DFT results

According to non-SCC DFTB (tight binding), alpha-quartz SiO2 (space group P3121) (at 4 GPa) has a mean atomic volume of 11 Å^3/atom. When SiO2 (P3221) at ambient pressure is measured, the volume is 12.54 Å³/atom (diffraction). At the SevenNet-l3i5 (machine-learned potential) level, AuCu3-type Sn$_{3}$Y (remark: without LO-TO splitting) shows a top zone-centre optical mode of 104 cm^-1. According to GGA-PBEsol, CdNi$_{3}$P (space group Pm$\bar{3}$m, no. 221) has a volumetric mass density of 7.532 g cm⁻³, an average distance from each atom to its closest neighbor of 2.236 angstrom, an a-axis lattice constant of 4.130 angstrom and an average nearest-neighbor distance at the 6-coordinate P site of 2.065 angstrom. At the GGA-PBEsol level, Mo$_{2}$TaTi (space group Fm$\bar{3}$m, no. 225) shows a DOS within ~0.2 eV of E$_{F}$ of 1.154 states/eV per atom, a mean Fermi velocity ⟨v$_{F}$⟩ of 5.026 10⁵ m/s, a direction-averaged Drude plasma frequency of 7.908 eV and a ρ$_{0λ}$ averaged over transport directions of 4.978 10⁻¹⁶ Ω m². At the r²SCAN level, hexagonal nickel(II) telluride shows a mean atomic volume of 18 Å^3/atom. Experimentally, it has a volume of 18.15 Å³/atom (diffraction). At the GFN1-xTB (tight binding) level, ordered Hf$_{0.25}$Ti$_{0.75}$N (space group P4/mmm, no. 123) shows a mean atomic volume of 9 Å^3/atom. According to GW (G0W0 from LDA), zincblende beryllium telluride (under an applied pressure of 4 GPa) has a calculated min. direct gap of 4.603 eV. In the lab, BeTe (zinc blende, F-43m) at ambient pressure shows a smallest direct gap of 4.1 eV (300 K, optical reflection). At the PBEsol on HSE06 bands+SOC level, zinc-blende GaAs (space group F-43m) (-0.5% uniaxial strain along [110]) shows a μ$_{n}$ (directional avg., T = 300 K) of 9231 cm² V⁻¹ s⁻¹, an electron mobility μ$_{e}$ in the loading direction at room temperature of 9230 cm² V⁻¹ s⁻¹, a mean transverse electron mobility (⊥ to the loading axis, 300 K) of 9232 cm² V⁻¹ s⁻¹, an orientation-averaged mobility of holes at room temperature of 457.8 cm² V⁻¹ s⁻¹, a hole mobility parallel to the applied stress at room temperature of 663.6 cm² V⁻¹ s⁻¹ and a mean transverse hole mobility μ$_{h}$ (⊥ loading axis, T = 300 K) of 354.9 cm² V⁻¹ s⁻¹. As measured, unstrained GaAs (F-43m) has a hole mobility of 400 cm²/(V s) (low field). As measured, unstrained GaAs (sphalerite, F-43m) has an electron mobility of 8800 cm²/(V s) (298 K). At the GGA-PBEsol level, AlB2-type MgB2 (space group P6/mmm) shows a mean atomic volume of 9 Å^3/atom. Experimentally, it has a volume of 9.68 Å³/atom (diffraction). At the GGA-PBEsol level, Al$_{2}$GaNP$_{2}$ (space group P3m1, no. 156) shows a Hill-averaged shear modulus G$_{H}$ of 51.83 GPa, a modulus of elasticity (Hill average) of 133.2 GPa, an elastic stiffness constant C$_{11}$ of 172.5 GPa, an elastic stiffness constant C$_{12}$ of 65.00 GPa, an elastic stiffness constant C$_{13}$ of 56.89 GPa and an elastic stiffness constant C$_{33}$ of 231.8 GPa. According to r²SCAN, hcp Cd (space group P63/mmc) (at 1 GPa) has a lowest zone-centre optic mode frequency (negative when imaginary) of 38.85 cm^-1. According to GGA-PBEsol, wurtzite ZnS (space group P63mc) (+1% biaxial strain in the (0001) plane) has a lowest zone-centre optic mode frequency (negative when imaginary) of 69.21 cm^-1, an average κ$_{L}$ at room temperature of 38.95 W/mK, a basal-plane (⊥ c) lattice thermal conductivity at room temperature of 39.07 W/mK, a κ$_{ph}$ ∥ c at room temperature of 38.73 W/mK and an isotropic average of the lattice thermal conductivity tensor at room temperature in the absence of isotopic disorder of 43.87 W/mK. In the lab, unstrained ZnS (phase not stated) shows a thermal conductivity of 0.27 W/(cm K), or 27 W/(m K) (300 K, pulse method) and a thermal conductivity of 0.26 W/(cm K), or 26 W/(m K) (300 K). In the lab, unstrained ZnS (wurtzite, P63mc) shows a thermal conductivity of 27 W/(m K) (in the basal plane).